As measured, Mo2Se3Te (alloy, P63/mmc) has an optical gap of 1.42 eV (1 layer, photoluminescence peak). With HSE06@PBE, we obtain for Mo2Se3Te (P3m1) (-1.5% biaxial strain in the (0001) plane) a calculated band-gap energy of 1.05 eV. Calculations on GeSi2N4 (Pm, monoclinic) with GFN1-xTB (tight binding) yield a calculated band-gap energy of 3.73 eV. Calculations on NbSiC2 (R3m, rhombohedral) (uniaxial [1-100] strain of +0.75%) with PBE yield a calculated band-gap energy of 0.00 eV. With HSE06+D3(BJ), we obtain for scandium tantalate (Pnc2, orthorhombic) (+1.6% strain along the [001] axis, no transverse cell relaxation) a calculated band-gap energy of 5.24 eV.